First-principles data

| compound | space group | case | lab value | functional | remark | result |
|---|---|---|---|---|---|---|
| GaB3N3P | No. 8 | - | - | MACE-MPA-0+D3(BJ) (machine-learned potential) | - | volume per atom 11.3 A^3/atom |
| BiPtLu | No. 129 | - | - | GGA-PBEsol | - | relative energy E_rel (reference: F-43m ordering) 263.1 meV atom⁻¹ |
| Sn3ZrS8 | No. 166 | -2% axial strain in the [0001] direction | - | RPBE | doubtful | reciprocal of the direction-averaged inverse hole effective mass 0.484 m_0 |
| vacancy-ordered double perovskite cesium hexachloroplatinate(IV) | No. 225 | +0.5% axial strain in the [111] direction | unstrained Cs2PtCl6 (Fm-3m): a = 10.215 Å (299 K, X-ray powder diffraction), density 4.197 g/cm³ | GGA-PBEsol | - | cell length a 10.21 Å; density ρ 4.209 g/cm^3; average nearest-neighbor distance ⟨d_NN⟩ 2.608 Å; shortest Pt nearest-neighbour distance 2.323 Å; longest Pt–neighbour distance in the first coordination sphere 2.323 Å; average lateral strain -0.102 % |
| Ta3Nb3C4 | P3m1 | - | - | rev-vdW-DF2 | doubtful: the average over energy may be far from the value at the Fermi level itself, and can even change the other way | D(E) averaged from about 0.2 eV below to about 0.2 eV above E_F 0.638 states/eV per atom |
| Sn4N4Cl3Br | - | sheet | - | GGA-PBE | doubtful | EA 4.90 eV |
| beta′-AgZn | Pm-3m | -2.25% biaxial strain in the (001) plane, other dimensions held | - | r²SCAN | - | D(E) averaged from about 0.2 eV below to about 0.2 eV above E_F 0.229 states/eV per atom; average band velocity magnitude at E_F 15.42 10⁵ m/s; ⟨σ_∥⟩ (tension positive) -5.717 GPa |
| In9MgLa2 | No. 164 | - | - | r²SCAN | - | cell length a 6.637 Å; cell length c 8.292 Å; density ρ 7.010 g/cm^3; average nearest-neighbor distance ⟨d_NN⟩ 3.272 Å; shortest La nearest-neighbour distance 3.324 Å; longest La–neighbour distance in the first coordination sphere 3.420 Å |
| IrRuCr6N2 | No. 123 | +2% biaxial strain parallel to (001) | - | GGA-PBE | - | D(E) averaged from about 0.2 eV below to about 0.2 eV above E_F 1.334 states/eV per atom; energy difference ΔE with respect to the unstrained lattice 15.63 meV atom⁻¹; ⟨σ_∥⟩ (tension positive) 11.05 GPa |
| rocksalt gallium monoarsenide | - | - | GaAs (zincblende, F-43m): formation enthalpy -74 kJ/mol | GGA-PBE | - | enthalpy of formation -0.03 eV per atom |
| spinel Rh2MgO4 | No. 227 | - | - | r²SCAN | - | enthalpy of formation -1.54 eV per atom |
| AlBi2ScO6 | No. 146 | - | - | SevenNet-0 (machine-learned potential) | - | incompressibility 102 GPa |
| Al10CuPt4 | No. 139 | +2.4% axial strain in the [110] direction | - | LDA | - | D(E) averaged from about 0.4 eV below to about 0.4 eV above E_F 0.368 states/eV per atom |
| WSnS2Se2 | No. 187 | - | - | PBE+D3(BJ) | - | volume per atom 20.8 A^3/atom |
| BiSbTe3 | No. 9 | - | - | WC | doubtful: it includes the strain energy of another functional's geometry | enthalpy of formation -0.02 eV per atom |
| SnZr2HfO8 | No. 38 | -0.5% biaxial strain parallel to (010) | - | GGA-PBE | - | volume per atom 11.6 A^3/atom |